Calculations on orthorhombic gallium tin oxide (Ga2SnO4) (space group No. 40) with r2SCAN meta-GGA yield a shear modulus μ of 24 GPa and a Young's modulus (Y) of 64 GPa. With HSE06 hybrid DFT, we obtain for BaGa2GeSe6 (space group P1) a net magnetization of 0.00 μ_B/atom. Calculations on ThW2SiC (space group Cmcm) with r2SCAN meta-GGA yield a K_0 of 210 GPa. With r2SCAN meta-GGA, we obtain for orthorhombic terbium chromium germanide (TbCr6Ge6) (space group No. 38) a volume of 15.8 Å³ per atom. Measurements on Bi2NiMnO6 (monoclinic rock-salt ordered double perovskite, C2) find a saturation moment per atom of 0.41 μB (ceramic, 5 K, SQUID magnetometry). Calculations on monoclinic bismuth nickel manganese oxide (Bi2NiMnO6) (space group No. 15) with r2SCAN+U yield a maximum on-site magnetic moment of 2.73 μ_B, a J_s of 0.50 T and a min(E_non-FM) − E_FM of 13 meV per magnetic atom. Calculations on trigonal AlFGeSr (space group No. 156) (temperature: 300, grain: 20) with Boltzmann equation in the hybrid HSE06 yield an average lattice thermal conductivity at 300 K from the Boltzmann transport equation (HSE06) of 3.79 W/m·K, a HSE06-BTE phonon thermal conductivity at 300 K, minimised over all directions of 3.41 W/m·K, a max-to-min anisotropy ratio of the phonon thermal conductivity at 300 K from HSE06 BTE calculations of 1.17, a mode-averaged relative phonon linewidth ⟨Γ/ω⟩ (HSE06 + BTE, 300 K) of 3.17 %, a proportion of lattice thermal conductivity due to interband phonon tunnelling at 300 K (Boltzmann transport, HSE06) of 2.88 % and a directionally averaged HSE06 κ_L at 300 K with 20 nm grains of 1.78 W/m·K. Calculations on a (151)-oriented surface of orthorhombic MgAg3Sn intermetallic (space group No. 63) with r2SCAN meta-GGA yield a specific surface energy of 0.64 J m-2. With r2SCAN meta-GGA, we obtain for hexagonal terbium nickel germanide (TbNi6Ge4) (space group No. 187) a volume of 13.5 Å³ per atom.